compound; space group; case; method; work function Φ [eV]; measured
(01-18)-oriented Bi2Ge3Te6 surface; R3m, #160; Ge-terminated, with Te, Te, Ge, Te and Ge beneath; r2SCAN+rVV10; 4.7; -
Cu3AlSe4; I-42m; (112) surface, ending in Cu3Al over 4 Se; r2SCAN; 5.3; -
Nb3Te4; P63/m; (10-10) surface, ending in Nb over Te; r2SCAN+rVV10; 3.7; -
IrPt3Si4; Pm; (011) surface, ending in 2 Si over IrPt; r2SCAN; 4.9; -
(100)-oriented TaMoN surface; P4/nmm, #129; TaMoN-terminated, with TaMoN beneath; r2SCAN; 3.8; -
(011)-oriented Ni2GeSi surface; Pmc2_1, #26; terminated by a half-occupied layer of Ge, with Ge and 2 Ni beneath; r2SCAN; 4.7; -
(103)-oriented LaTiNbIr2 surface; I-4m2, #119; Nb-terminated, with Ir beneath; r2SCAN; 3.3; -
Ti4CrC5; R-3m; (0001) surface, ending in half a plane of Cr over C; r2SCAN; 4.2; -
(010)-oriented IrTe2 surface; C2/m, #12; IrTe2-terminated, with IrTe2 beneath; r2SCAN; 5.0; IrTe2 (P-3m1): work function 5.3 eV (single crystal, (001) face, 298 K, photoemission secondary-electron edge)
(001)-oriented Ti5VC3 surface; C2/m, #12; C-terminated, with Ti, Ti2C and V beneath; r2SCAN; 4.3; -
(110)-oriented Cu2BeGeSe4 surface; I-42m, #121; Se-terminated, with 2 Cu beneath; r2SCAN; 5.4; -
(0001)-oriented CoPdSb2 surface; P-3m1, #164; Sb-terminated, with Co beneath; r2SCAN; 4.6; -